DFT results

crystal  space group  case  experiment  method  remark  result
TaZrC2  R3m  -  -  HSE06  -  formation energy -0.6 eV/atom
BaZrN2  I-42d  -  -  HSE06  doubtful: it includes the strain energy of another functional's geometry  energy relative to the P4/nmm structure 83.48 meV/atom
ScSeF  C2/m  (001) biaxial strain, ε_∥ = +2.25%, ε_⊥ = 0  -  HSE06+D3  -  mean distance to the nearest neighbour 2.347 Å; shortest distance from F to its first shell of neighbours 2.192 Å; longest distance from F to its first shell of neighbours 2.207 Å
CdHgO2  R-3m  -  CdHgO2 (C2/m): volume = 15.04 Å³/atom (diffraction)  PBEsol  -  volume 16 Å³/atom
In2Ga3P4As  R3m  -  -  r2SCAN+D4  doubtful: it includes the strain energy of another functional's geometry  formation energy -0.4 eV/atom
Sn2S3Te  Pm  -  -  HSE06+D3(BJ)  -  volume 24 Å³/atom
Al2PSb  P3m1  uniaxial strain ∥ [11-20]: +3%  -  r2SCAN  -  mean transverse strain -0.711 %
In3BP4  P-4m2  -  -  r2SCAN  -  formation energy -0.1 eV/atom
SrYPt2Ga2  P-3m1  -  -  vdW-DF  -  density of states within about 0.2 eV of the Fermi level 0.557 states/eV per atom
K2MgCdAs2  P-4m2  -  -  PBEsol  -  shear modulus (Hill average) 18.61 GPa; Young's modulus (Hill average) 46.00 GPa; elastic constant C11 69.96 GPa; elastic constant C12 9.55 GPa; elastic constant C13 16.05 GPa
CsCl-type KH  Pm-3m  +2.4% isotropic strain within the (001) plane  -  optPBE-vdW  -  lowest optical phonon at the zone centre (negative if imaginary) 353.1 cm⁻¹
Mg2GaPN4  Pmn21  (001) biaxial strain, ε_∥ = +1.6%, ε_⊥ = 0  -  r2SCAN  without LO-TO splitting  highest zone-center phonon frequency 915 cm-1